Computed values

| crystal | symmetry | case | method | remark | computed band gap [eV] | experiment |
|---|---|---|---|---|---|---|
| ZnSO4 | F-43m | - | r2SCANh | - | 5.92 | - |
| tantalum tungsten carbide Ta3WC4 | R-3m, #166 | P = 20 GPa | DFT (r2SCAN) | - | 0.00 | - |
| Ni3Ga3P4Cl4 | Imm2, #44 | - | r2SCAN+rVV10 | - | 0.00 | - |
| gold tin sulfide Au2SnS3 | Imm2, #44 | using the Au2SnSe3 cell parameters | DFT-PBEsol | - | 0.00 | - |
| szomolnokite (H2FeSO5) | C2/c, #15 | shear strain of +1.5% between the [100] and [010] directions | DFT-PBEsol | not the ground state; doubtful: the gap is so narrow that the bands may be crossed or inverted | 0.08 | - |
| C (carbon) | - | two-dimensional structure | HSEsol | - | 0.00 | - |
| Cd8Se5Te3 | P3m1 | -3% biaxial strain in the (0001) plane, other dimensions held | DFT-PBEsol | doubtful: the gap is so narrow that the bands may be crossed or inverted | 0.03 | - |
| ordered InTe0.5Se0.5 | - | two-dimensional structure, under an in-plane biaxial strain of +2.25% | DFT (r2SCAN) | - | 1.34 | - |
| beta-germanium nitride | - | relaxed from P63/m | HSE06@PBE | - | 3.61 | - |
| hexagonal WO3 | P6/mmm | - | PBE0 | - | 2.21 | WO3 (hexagonal, P6/mmm): band gap 2.74 eV (nanostructure, UV-vis diffuse reflectance) |
| cesium lead tin bromide Cs2PbSnBr6 | P4/mmm, #123 | 33% unlike-species pairs, P4/mmm ordering | DFT-PBEsol | - | 0.67 | - |
| Mo2C (dimolybdenum carbide) | Fd-3m, #227 | - | DFT-PBE | - | 0.00 | Mo2C (phase not stated): band gap 0 eV (a metal, no gap) |
| corundum V2O3 | R-3c | - | hybrid DFT (HSE06) | - | 0.00 | V2O3 (phase not stated): band gap 0.66 eV (low-temperature insulating phase) |
| Mo2S2SeTe | P3m1, #156 | - | GW (G₀W₀@LDA) | doubtful | 0.83 | - |
| lithium silver chloride LiAgCl2 | P3m1, #156 | - | PBE0 | - | 4.07 | - |
| tungsten molybdenum nitride WMoN | P2/m, #10 | shear strain of +4.5% between the [010] and [100] directions | DFT-PBE | - | 0.00 | - |
| tetragonal zirconia | - | uniaxial [100] strain of +1.6%, laterally clamped | rSCAN | - | 4.50 | unstrained ZrO2 (tetragonal, P42/nmc): band gap 5.8 eV |
| Cs2SiSe3 | C2/m, #12 | - | GW (G₀W₀@PBE) | - | 3.80 | - |
| TiZrSe2Te2 | - | two-dimensional structure, under an in-plane biaxial strain of +1.5% | hybrid DFT (HSE06) | - | 0.00 | - |
| lutetium rhodium cobalt carbide Lu2RhCoC2 | Pmmm, #47 | - | DFT-PBEsol | - | 0.00 | - |
| ordered ZnS0.5Te0.5 | P-4m2, #115 | -3% (001) biaxial strain | HSE06@PBE | - | 1.64 | unstrained ZnS0.5Te0.5 (alloy): band gap 2.36 eV |
| WS2 (tungsten disulfide) | - | two-dimensional structure, under an in-plane biaxial strain of -1.5% | hybrid DFT (HSE06) | - | 2.56 | - |
| AgInSTe | P1 | - | hybrid DFT (HSE06) | - | 0.78 | - |
| cerium zirconium oxide Ce2ZrO6 | P-3m1, #164 | +1.6% (0001) biaxial strain | hybrid DFT (HSE06) | - | 3.27 | - |
| cobalt nickel silicide CoNi3Si4 | Pm, #6 | using the CoNi3Ge4 cell parameters | DFT-PBE | - | 0.00 | - |
| Na3OI | Pm-3m, #221 | +2.4% (001) biaxial strain | DFT (LDA) | - | 2.11 | - |
| NaLiNbO2 | P3m1 | - | LDA (VWN) | - | 0.00 | - |
| indium gallium phosphide In2GaP3 | Imm2, #44 | uniaxial [100] strain of +0.75% | GLLB-SC | - | 1.97 | - |
| ScNbSe4 | P-6m2 | -1.2% biaxial strain in the (0001) plane | PBE+D3(BJ) | - | 0.00 | - |
| In2O3 (indium oxide) | C2/m, #12 | - | DFT-PBE | - | 0.70 | In2O3 (Ia-3): band gap 2.8 eV (indirect) |
| lanthanum lutetium aluminum oxide LaLuAl2O6 | R32, #155 | (0001)-plane biaxial strain: +3%, cell clamped out of plane | PBE0@PBE | - | 7.06 | - |
| SnC (tin carbide) | P6_3mc, #186 | - | RPBE | - | 0.71 | - |